First-principles data

Task: estimate the PET-OMAD-S (machine-learned potential) result for Cs₂TlGaF₆ (cesium thallium gallium fluoride) in #225.
Answer: shear modulus (Hill average) 15.52 GPa, Young's modulus (Hill average) 41.43 GPa, elastic constant C11 76.34 GPa, elastic constant C12 24.41 GPa, elastic constant C44 10.86 GPa and Poisson's ratio (Hill average) 0.335

Q: What does PBEsol+D3(BJ) give for RbBr (rubidium bromide) in #221 (+2% equibiaxial strain in (001), other strain components zero) (remark: without LO-TO splitting)?
A: The highest zone-center phonon is 82 cm⁻¹.
As measured, RbBr (Fm-3m) has a highest zone-centre phonon of 88 cm⁻¹ (film, far-infrared transmission).

Task: estimate the PET-OMat-S (machine-learned potential) result for CeRu₂Si₂ (cerium ruthenium silicide) in #139 (-3% uniaxial deformation along [100]).
Answer: energy relative to the unstrained cell 7.405 meV/atom and uniaxial stress, positive in tension -4.453 GPa

Task: estimate the DFT (LDA) result for TiSi (titanium monosilicide) in #65.
Answer: lowest optical phonon at the zone centre (negative if imaginary) 131.9 cm⁻¹

Task: estimate the SevenNet-l3i5 (machine-learned potential) result for TiSiO₄ (titanium orthosilicate) in #3 (+1.5% uniaxial deformation along [001]).
Answer: volume 17.0 Å³ per atom

Task: estimate the WC result for cotunnite-type magnesium hydride.
Answer: volume 8.2 Å³ per atom
When MgH2 (P42/mnm) is measured, the volume is 10.27 Å³/atom (diffraction).

Task: estimate the DFT-PBE result for a two-dimensional structure of WSe₂ (tungsten diselenide) (+4% in-plane biaxial strain) (remark: without LO-TO splitting).
Answer: highest zone-center phonon 286 cm⁻¹

Q: What does DFT-PBE give for W (tungsten)?
A: The elastic constant C44 is 145.9 GPa.
Experimentally, W (Im-3m) has a C44 of 151.4 GPa (cubic, single crystal, 293 K).